Experiment gives unstrained HgTe (F-43m) a volume of 33.70 Å³/atom (diffraction). At the PET-OMAD-S+D3(BJ) (machine-learned potential) level, cubic mercuric telluride (HgTe) (space group F-43m) (+2% [111] uniaxial strain) shows a cell volume per atom of 33.6 A^3/atom.
At the PET-OMAD-S (machine-learned potential) level, tetragonal TiSiC2 (space group P-4m2) (remark: without LO-TO splitting) shows an ω_max(Γ) of 747 1/cm.
According to DFT (r2SCAN), Li2MgSnSe3S (space group P1) has a volumetric mass density of 3.551 g/cm3, a ⟨dNN⟩ of 2.477 Å, an a-axis length of 5.885 Å, a lattice parameter b of 5.928 Å, a unit cell dimension c of 7.055 Å and a mean distance d_avg of the 4 nearest atoms from the Sn site of 2.508 Å.
At the HSE12s+SOC level, monoclinic Sn3Se4 (space group C2/m) shows a calculated bandgap energy of 0.00 eV.
According to hybrid DFT (HSE06), LaNiO2 (space group P4/mmm) (-3% biaxial strain in the (100) plane, other dimensions held) (remark: doubtful) has a strain energy Es of 28.70 meV atom⁻¹ and an average in-plane normal stress (+ tensile, − compressive) of -12.63 GPa.
At the hybrid DFT (HSE06) level, tetragonal Na4Cs4Po3Te (space group I4mm) shows a formation enthalpy of -1.06 eV atom⁻¹.
According to LAK, orthorhombic BaGe2O3 (space group Imma) has an electron effective mass m* of 0.42 m_0.
According to MACE-MPA-0+D3(BJ) (machine-learned potential), K2BaMo2O8 (space group R-3m) (+2% uniaxial strain along [1-100]) has a cell volume per atom of 17.9 A^3/atom.
At the DFT (r2SCAN) level, tetragonal NiEuGe3 (space group I4mm) shows a formation enthalpy of -0.54 eV atom⁻¹.
At the DFT (LDA) level, monoclinic CaAsPN4 (space group Cc) (remark: doubtful: it includes the strain energy of another functional's geometry) shows an enthalpy of mixing ΔH_mix from the Cc end members CaP2N4 and CaAs2N4 of 13.92 meV atom⁻¹.
When unstrained CsPbBr3 (Pnma) is measured, the volume is 39.83 Å³/atom (diffraction). At the DFT (PBEsol) level, rhombohedral cesium lead tribromide (CsPbBr3) (space group R-3c) (-1.5% equibiaxial strain in (0001)) shows a cell volume per atom of 39.2 A^3/atom.
At the SG4 level, tetragonal AuNb7 (space group P4/mmm) (remark: without LO-TO splitting) shows an ω_max(Γ) of 247 1/cm.
In experiments on MgTiO3 (R-3), the volume is 10.25 Å³/atom (diffraction). According to PET-OMat-S (machine-learned potential), LiNbO3-type magnesium metatitanate has a cell volume per atom of 10.5 A^3/atom.
At the DFT (r2SCAN) level, cubic ZnCo2Nb (space group Fm-3m) (+1.2% equibiaxial strain in (001)) shows a softest optical mode frequency at q = 0 (negative if unstable) of 202.7 1/cm.
At the WC level, L12 Rh3Ta (-2.4% [001] uniaxial strain) shows a DOS near EF (about ±0.2 eV) of 0.533 states/eV per atom and a Fermi velocity averaged over the Fermi surface of 5.289 10⁵ m/s.
At the DFT (r2SCAN) level, Tl2BaSn2Te4 (space group C2/m) (+3% uniaxial strain along [010]) shows a calculated minimum vertical band gap of 0.989 eV.
At the HISS level, W2Ta (space group Cmcm) (remark: without LO-TO splitting) shows an ω_max(Γ) of 221 1/cm.
According to HSE06+D3(BJ), BiSbSSe2 (space group P3m1) (on the lattice of InSbSSe2) has a calculated bandgap energy of 0.19 eV.
According to DFT (LDA), VRu3 (space group P63/mmc) has a cell volume per atom of 13.0 A^3/atom.
According to DFT (r2SCAN), monoclinic WScN3 (space group P2_1/m) has a formation enthalpy of -1.15 eV atom⁻¹.
At the PBEsol+DMFT level, cubic Co4NbSc (space group F-43m) (-1% equibiaxial strain in (110)) shows a calculated bandgap energy of 0.00 eV.
According to DFT (r2SCAN), monoclinic ordered InSb0.75P0.25 (space group Cm) has a softest optical mode frequency at q = 0 (negative if unstable) of 30.84 1/cm.
At the hybrid DFT (HSE06) level, tetragonal RuV5Ge2 (space group P-4m2) shows a DOS near EF (about ±0.2 eV) of 0.380 states/eV per atom.
According to DFT (r2SCAN), W2RuPt (space group P4/mmm) has a Debye temperature derived from elastic moduli of 417.7 K.
At the DFT (r2SCAN) level, tetragonal Al6IrRuFe4 (space group I4/mmm) (remark: doubtful) shows a Voigt–Reuss–Hill shear modulus of 42.64 GPa, a VRH-averaged elastic modulus E of 117.1 GPa, a maximum phonon frequency at Γ (simulation cell) of 401.4 1/cm, a polycrystalline Poisson's ratio ν (Hill average) of 0.373, a longitudinal wave speed cL in a polycrystal of 5.337 km s⁻¹ and a polycrystalline shear wave velocity of 2.398 km s⁻¹.
At the DFT (r2SCAN) level, orthorhombic Bi2OSe2 (space group Cmc2_1) shows an electron effective mass m* of 0.32 m_0.
In the lab, unstrained CuGaS2 (chalcopyrite, I-42d) shows a highest zone-centre phonon of 372 cm⁻¹ (Raman spectroscopy). At the DFT (PBEsol) level, chalcopyrite copper gallium disulfide (+0.75% equibiaxial strain in (001)) (remark: without LO-TO splitting) shows an ω_max(Γ) of 353 1/cm.
According to rev-vdW-DF2, Sc4PdNi2Cu (space group R-3m) (+1.5% shear strain between [0001] and [1-100]) has a calculated bandgap energy of 0.00 eV.
According to r2SCAN-L, monoclinic ordered Ca0.2Ba0.8Se0.6S0.4 (space group Cm) (remark: doubtful: it includes the strain energy of another functional's geometry) has a formation enthalpy of -2.27 eV atom⁻¹.
According to optB88-vdW, cubic PtCr3N (space group Pm-3m) (remark: not the ground state; doubtful) has a DOS near EF (about ±0.2 eV) of 1.516 states/eV per atom.
According to DFT (r2SCAN), monoclinic ordered Cd0.2Hg0.2Zn0.6S0.6Te0.4 (space group Cm) has a cell volume per atom of 25.1 A^3/atom.
According to DFT (LDA), monoclinic Pb3SnSTe2Se (space group Pm) (remark: doubtful: it includes the strain energy of another functional's geometry) has an enthalpy of mixing ΔH_mix from the Pmm2 end members SnPb3STe3 and SnPb3SSe3 of 4.829 meV atom⁻¹.